Simulation summary

Crystal; Space group; System; Theory; Remark; Result; experiment
Ti₃VAl₂C₂; No. 156; N incorporated on the C sublattice (next to 3 Ti and 3 V), 25% N substitution; LDA; -; DOS within ~0.4 eV of EF 0.479 states/eV per atom; -
alpha-Fe₂O₃; -; -; PBEsol; -; "DOS within ~0.4 eV of EF 0.766 states/eV per atom; spin polarization ratio near the Fermi energy -77.12 %; maximum site-projected spin moment 0.939 Bohr magnetons"; ordered moment = 4.9 μB (hematite, for Fe, bulk)
LuH₂; No. 139; neutral native H interstitial, -2% biaxial strain in the (001) plane, 24-atom supercell; PBEsol; -; DOS within ~0.4 eV of EF 0.172 states/eV per atom; -
MnP-type PdGe; Pnma; (010) surface, 3.6 Å film; PBE; -; DOS within ~0.4 eV of EF 0.570 states/eV per atom; -
Sn₅Ge; No. 1; Al incorporated on the Sn sublattice (site 8 of 10), 1/20 substitution; PBEsol; -; DOS within ~0.4 eV of EF 0.166 states/eV per atom; -
TaSn4S10; P-3m1; -; optB88-vdW; -; DOS within ~0.4 eV of EF 0.172 states/eV per atom; -
NbIn₃N₄; No. 221; -; PBEsol; -; "DOS within ~0.4 eV of EF 0.377 states/eV per atom; modulus of rigidity (Hill average) 74.49 GPa; Hill-averaged Young's modulus 198.2 GPa; Γ-point frequency of the computational cell's topmost phonon branch 492.9 cm⁻¹; ΔE_mix vs. Fm3̄m InN and Fm3̄m NbN 238.6 meV/atom"; -
Ag3O4; P21/c; Au substituting for Ag (site 2 of 2), 16.7% Au; SCAN; -; DOS within ~0.4 eV of EF 0.388 states/eV per atom; -
Au; No. 229; neutral H interstitial defect, 32 atoms/cell; PBE; -; DOS within ~0.4 eV of EF 0.282 states/eV per atom; -
Ti₂NbN₃; No. 47; C incorporated on the N sublattice (site 3 of 4), 16.7% C substitution; LDA; -; DOS within ~0.4 eV of EF 0.421 states/eV per atom; -
Nb2CSn MAX phase; P63/mmc; neutral C vacancy, 32-atom cell; SCAN; -; DOS within ~0.4 eV of EF 0.476 states/eV per atom; -
V₃Ta₂NbC₆; No. 174; -; PBE; -; DOS within ~0.4 eV of EF 0.512 states/eV per atom; -
RuNbO₄; No. 22; -; PBEsol; doubtful; "DOS within ~0.4 eV of EF 0.480 states/eV per atom; spin polarization ratio near the Fermi energy -11.52 %"; -
Zr₄C₃N; No. 166; S incorporated on the N sublattice, 1/4 substitution; PW91; -; DOS within ~0.4 eV of EF 0.194 states/eV per atom; -
C15 ZrMo2; Fd-3m; neutral Mo-on-Zr antisite, 24-atom cell; PBEsol; -; DOS within ~0.4 eV of EF 0.695 states/eV per atom; -
HgPb₃S₄; No. 221; -; PBE; -; DOS within ~0.4 eV of EF 0.168 states/eV per atom; -
BiTaSe₄; -; 2D slab; RPBE; -; DOS within ~0.4 eV of EF 0.277 states/eV per atom; -
Y₂CuAu; No. 225; -; r²SCAN; -; "DOS within ~0.4 eV of EF 0.600 states/eV per atom; ΔE_mix vs. Pm3̄m YCu and Pm3̄m YAu -0.684 meV/atom"; -
TaSi4C5; P3m1; -; rev-vdW-DF2; -; DOS within ~0.4 eV of EF 0.217 states/eV per atom; -
TaMoN₂; No. 164; neutral antisite Ta on the Mo sublattice, 36 atoms/cell; PBE; -; DOS within ~0.4 eV of EF 0.360 states/eV per atom; -
NiSi2; Fm-3m; Sb substituting for Si, 1 in 16; PBE; -; DOS within ~0.4 eV of EF 0.319 states/eV per atom; -
MgAlB4; Immm; neutral Al vacancy, 24-atom cell; rev-vdW-DF2; -; DOS within ~0.4 eV of EF 0.212 states/eV per atom; -
Pb₃C₂Ge; No. 156; -; TPSS; -; DOS within ~0.4 eV of EF 0.236 states/eV per atom; -
Th₈Cd₃Cu; No. 89; -; PBEsol; -; "DOS within ~0.4 eV of EF 1.186 states/eV per atom; modulus of rigidity (Hill average) 28.63 GPa; Hill-averaged Young's modulus 76.24 GPa; Γ-point frequency of the computational cell's topmost phonon branch 191.8 cm⁻¹; ΔE_mix vs. I4/mcm Th₂Cu and I4/mcm Th₂Cd 17.12 meV/atom; Poisson's ratio from the Hill-averaged bulk and shear moduli 0.332"; -
Cu₁₅Al₄; No. 123; Li incorporated on the Cu sublattice (site 5 of 6), 6.67% Li substitution; PBE; -; DOS within ~0.4 eV of EF 0.313 states/eV per atom; -
ordered Zr₀.₂₅Ti₀.₇₅Re₂; No. 156; -; PBEsol; -; "DOS within ~0.4 eV of EF 1.064 states/eV per atom; modulus of rigidity (Hill average) 72.39 GPa; Hill-averaged Young's modulus 199.6 GPa; Γ-point frequency of the computational cell's topmost phonon branch 272.6 cm⁻¹; ΔE_mix vs. P63/mmc ZrRe₂ and P63/mmc TiRe₂ 3.332 meV/atom; Poisson's ratio from the Hill-averaged bulk and shear moduli 0.379"; -
BaMn₂As₂; No. 139; -; r²SCAN; -; "DOS within ~0.4 eV of EF 0.077 states/eV per atom; maximum site-projected spin moment 3.780 Bohr magnetons"; ordered moment = 3.88 μB (tetragonal ThCr2Si2-type, for Mn, 10 K, neutron powder diffraction)
CuMnO2; C2/m; Mg substituting for Mn, 1 in 9; PBEsol; not the ground state; "DOS within ~0.4 eV of EF 0.291 states/eV per atom; spin polarization ratio near the Fermi energy 54.76 %; total spin moment ms of the cell 30.99 Bohr magnetons; maximum site-projected spin moment 3.186 Bohr magnetons"; -
ordered Hf₁.₅Zr₀.₅CN; No. 25; neutral vacancy on the Hf sublattice (site 3 of 3), 32 atoms/cell; r2SCAN+rVV10; -; DOS within ~0.4 eV of EF 0.147 states/eV per atom; -
HfTiSSe3; P3m1; -; PBE; -; DOS within ~0.4 eV of EF 0.201 states/eV per atom; -
Si₂CGe; No. 115; -; WC; -; DOS within ~0.4 eV of EF 0.135 states/eV per atom; -
Pt₅Au₃; No. 139; Ag incorporated on the Au sublattice (next to 4 Au and 8 Pt), 1/12 substitution; PW91; -; DOS within ~0.4 eV of EF 0.911 states/eV per atom; -